Calculated properties

With PET-OMat-S (machine-learned potential), we obtain for nickel diarsenate [#12] (at 15 GPa) a lowest optical phonon at the zone centre (negative if imaginary) of -139.7 cm⁻¹.

Calculations on BaSiTe3 [#2] with r²SCAN+D4 yield a formation energy of -0.88 eV per atom.

With r²SCAN, we obtain for InScLa [#129] a density of states within about 0.2 eV of the Fermi level of 1.487 states/eV per atom, a Drude plasma energy (mean over directions) of 2.393 eV, a Drude plasma energy (in the basal plane) of 2.099 eV, a Drude plasma energy (along c) of 2.891 eV, a resistivity times mean free path, ρλ (mean over directions) of 15.59 10⁻¹⁶ Ω m² and a resistivity times mean free path, ρλ (in the basal plane) of 18.16 10⁻¹⁶ Ω m².

Calculations on trigonal barium silicide (+1.5% biaxial strain in the (10-10) plane) with SOGGA (remark: without LO-TO splitting) yield a highest zone-center phonon of 426 cm⁻¹. As measured, BaSi2 (orthorhombic, Pnma) has a highest zone-centre phonon of 486 cm⁻¹ (film, Raman microscopy).

Calculations on silver orthothiophosphate [#31] (-1% biaxial strain in the (100) plane) with r²SCAN yield an energy relative to the unstrained cell of 0.969 meV/atom and a mean in-plane stress, positive in tension of -0.727 GPa.

With GGA-PBEsol, we obtain for BaPO3 [#160] a volume of 24.8 Å³ per atom.

Calculations on InRbCs2F6 [#148] with r²SCAN yield a static dielectric constant of 8.4.

With r²SCAN, we obtain for Al5Ag2 [#12] a density of 5.035 g/cm³, a mean distance to the nearest neighbour of 2.803 Å, a lattice constant a of 8.989 Å, a lattice constant b of 4.018 Å, a lattice constant c of 6.453 Å and a β of the conventional cell of 97.04 °.

Calculations on GaInP2O8 [#5] with PBE0 yield an elastic Debye temperature of 301.1 K.

With HSE, we obtain for MgSbSe2Br [C2/m] (remark: without LO-TO splitting) a highest zone-center phonon of 271 cm⁻¹.

Calculations on AlGaTeS [#156] with DD-r²SCANH yield a calculated smallest direct gap of 1.958 eV.

Calculations on In2CsRbSe4 [#187] with r²SCAN+D3(BJ)+SOC yield a calculated band gap of 1.70 eV.

With rVV10, we obtain for TlWOI2Br2 [#12] a density of states within about 0.4 eV of the Fermi level of 0.573 states/eV per atom, a shear modulus (Hill average) of 18.61 GPa, a Young's modulus (Hill average) of 46.86 GPa, a highest zone-centre vibration of the computed cell of 438.8 cm⁻¹, an energy of mixing from WTlOBr4 and WTlOI4 in the C2/m structure of 2.685 meV/atom and a Poisson's ratio (Hill average) of 0.259.

Calculations on thortveitite-type In2Ge2O7 [C2/m] (+0.5% biaxial strain in the (001) plane) with GGA-PBEsol (remark: without LO-TO splitting) yield a highest zone-center phonon of 976 cm⁻¹.

With HSE06+D3(BJ), we obtain for Ga2InTeSe2 [#156] an electron effective mass of 0.13 electron masses.

Calculations on Zr4LiZn3 [P4/mmm] with HSE (remark: doubtful: it includes the strain energy of another functional's geometry) yield a formation energy of -0.13 eV per atom.

Calculations on LiHfIrGe [F-43m] (+4.5% shear strain between [001] and [110]) with r²SCAN yield a lowest optical phonon at the zone centre (negative if imaginary) of 147.5 cm⁻¹, a mean electronic relative permittivity of 15.62 and a long-wavelength refractive index (mean over directions) of 3.953.

With RPA@r²SCAN, we obtain for Cs2AuH5 [I4mm] a formation energy of -0.14 eV per atom.

With r²SCAN+D3(BJ), we obtain for Ga2SiSe [I-42d] (remark: doubtful: it includes the strain energy of another functional's geometry) a formation energy of -0.30 eV per atom.

With GGA-PBEsol, we obtain for RuRhZnSn [F-43m] a volume of 14.7 Å³ per atom.

With MACE-MPA-0 (machine-learned potential), we obtain for Al3NiSc3Si2 [#189] a volume of 16.4 Å³ per atom.

With GGA-PBEsol, we obtain for CoKS2 [#160] a lowest optical phonon at the zone centre (negative if imaginary) of 115.7 cm⁻¹.

With GGA-PBEsol, we obtain for CsKCa2As2 [P4mm] (remark: without LO-TO splitting) a highest zone-center phonon of 221 cm⁻¹.

With PET-MAD-S 1.6 (machine-learned potential), we obtain for RhW2Ta3 [#123] a highest zone-centre vibration of the computed cell of 184.6 cm⁻¹.

With HSE06+D3(BJ), we obtain for ZnNb2Cl6 [#12] a formation energy of -1.28 eV per atom.

Calculations on Al2In2P3As [#115] (on the lattice of In2Ga2P3As) with HSE yield a calculated band gap of 1.89 eV.

With AM05, we obtain for CdMnSe2 [#166] (on the lattice of MnHgSe2) a magnetic moment of 0.65 μB per atom.

With MACE-MPA-0 (machine-learned potential), we obtain for RuMnCo2Sc2Ge4 [#21] (remark: not the ground state) a volume of 15.7 Å³ per atom.

With rVV10, we obtain for PtTiS3Se [#156] (+1.6% biaxial strain in the (0001) plane) a density of states within about 0.2 eV of the Fermi level of 0.347 states/eV per atom, an energy relative to the unstrained cell of 4.898 meV/atom and a mean in-plane stress, positive in tension of 2.363 GPa.

Calculations on C3S2 [Cmce] (at 0.5 GPa) with PET-OMAD-S+D3(BJ) (machine-learned potential) (remark: doubtful: it relaxed to a cell whose proportions differ from the given one's by over 8%; without LO-TO splitting) yield a highest zone-center phonon of 2163 cm⁻¹.

With GGA-PBEsol, we obtain for In5P2As2Sb [#119] (remark: without LO-TO splitting) a highest zone-center phonon of 299 cm⁻¹.

Calculations on pyrochlore lutetium dititanate [#227] (+0.5% biaxial strain in the (001) plane) with r²SCAN (remark: without LO-TO splitting) yield a highest zone-center phonon of 799 cm⁻¹.